Computed values

Within HSEsol+SOC, NbO (niobium(II) oxide) (Pm-3m) (biaxial ε_∥ = +1%, (110) plane) is found to have a calculated band gap of 0.0 eV. Experimentally, unstrained NbO (Pm-3m) has a band gap of 0 eV (a metal, no gap).
Within evGW0@r2SCAN, In2Al3As4Sb (Cm) is found to have a calculated band gap of 1.7 eV.
ordered AuBr0.5I0.5 (P42cm) was studied in GW (G₀W₀@HSE06), where its calculated band gap equals 2.7 eV.
Within rVV10, SrHfPd2 (P4/mmm) is found to have a calculated band gap of 0.0 eV.
Within SCAN, AuPbBi (F-43m) (using the AuSnBi cell parameters) is found to have a calculated band gap of 0.0 eV.
Ag3Sb11 (Cm) was studied in DFT (LDA), where its calculated band gap equals 0.5 eV.
Ba2SrW2O9 (R-3m) (applied [1-100]–[0001] shear of +2.25%) was studied in SCAN0, where its calculated band gap equals 5.1 eV.
Within r2SCAN+D4, InGaSSe (Cm) ((001)-plane biaxial strain: -2.25%, cell clamped out of plane) is found to have a calculated band gap of 1.6 eV.
CaAuGe (P63/mmc) (on the lattice of CaPtGe) was studied in HISS+SOC, where its calculated band gap equals 0.0 eV.
cubic cadmium(II) sulfide (F-43m) (uniaxial strain ε = -0.75% along [111]) was studied in rSCAN, where its calculated band gap equals 1.3 eV. When unstrained CdS (zincblende, F-43m) is measured, the band gap is 2.37 eV.
Within DD-RSH-CAM, Rb2PdAsP (P21/m) is found to have a calculated band gap of 1.9 eV.
Within PBEsol+DMFT, YMn2Ga2C (P4/mmm) (uniaxial strain ε = -2% along [100]) is found to have a calculated band gap of 0.0 eV.
Within HISS, Föppl-structure dilithium peroxide (biaxial ε_∥ = +1%, (11-20) plane) is found to have a calculated band gap of 5.5 eV. Experimentally, unstrained LiO (P63/mmc) has an optical gap of 3.0 eV (powder, 295 K, UV/Vis diffuse reflectance).
Within PBEsol+SOC, CaRu3SnGe (P-6m2) is found to have a calculated band gap of 0.0 eV.
Within HSEsol, ordered Ga0.25In0.75As (P2/m) (P = 3 GPa) is found to have a calculated band gap of 0.0 eV. Experiment gives Ga0.25In0.75As (alloy, F-43m) at ambient pressure a band gap of 0.57 eV (13 K, photoluminescence).
BeMgSn2As4 (I-42m) was studied in DFT-r2SCAN, where its calculated band gap equals 0.5 eV.
Within r2SCAN+rVV10, Sc3Zn2Ga (P-3m1) (biaxial ε_∥ = +1.6%, (0001) plane) is found to have a calculated band gap of 0.0 eV.
SnNiSb (F-43m) was studied in PBEsol+DMFT, where its calculated band gap equals 0.0 eV.
Ag2WS4 (silver tetrathiotungstate) (I-42m) was studied in DD-r2SCANH, where its calculated band gap equals 2.4 eV.
Ta3Cu (Cmmm) was studied in DFT-HSE06, where its calculated band gap equals 0.0 eV.
MgSiF6 (magnesium silicofluoride) (R-3) was studied in DFT-PBEsol, where its calculated band gap equals 7.7 eV.
CsNaMg2As2 (P4mm) was studied in DFT-r2SCAN, where its calculated band gap equals 1.2 eV.
Within DD-RSH-CAM, CsK2Sb (caesium potassium antimonide) (Fm-3m) ((001)-plane biaxial strain: -3%, cell clamped out of plane) is found to have a calculated band gap of 1.9 eV. In experiments on CsK2Sb (cubic, AlCu2Mn type, Fm-3m), the band gap is 1.0 eV (p-type).
Within DFT-HSE06, VGeSb (I4mm) (using the VGeAs cell parameters) is found to have a calculated band gap of 0.0 eV.
Within SCAN+rVV10, TiPt2Se5Te (Cm) (using the ZrPt2Se5Te cell parameters) is found to have a calculated band gap of 0.4 eV.
Within HISS, Cu2HgGeS2Te2 (C2) (biaxial ε_∥ = -2%, (010) plane) is found to have a calculated band gap of 1.1 eV.
CaBi2S4 (R-3m) was studied in rev-vdW-DF2, where its calculated band gap equals 1.1 eV.
Within r2SCAN+rVV10, PbNb2O6 (C2/m) is found to have a calculated band gap of 2.8 eV.
Rb2CaCdF6 (Fm-3m) was studied in PBEsol0, where its calculated band gap equals 7.8 eV.
ZnCdSn3O8 (Cm) (+1.5% uniaxial strain along [010]) was studied in PBEsol+D3(BJ), where its calculated band gap equals 1.1 eV.
BI3 (triiodoborane) (P63/m) (P = 2 GPa) was studied in HSE06+D3, where its calculated band gap equals 3.4 eV.
Within DFT-HSE06, Ge3Si11 (I-4m2) is found to have a calculated band gap of 1.0 eV.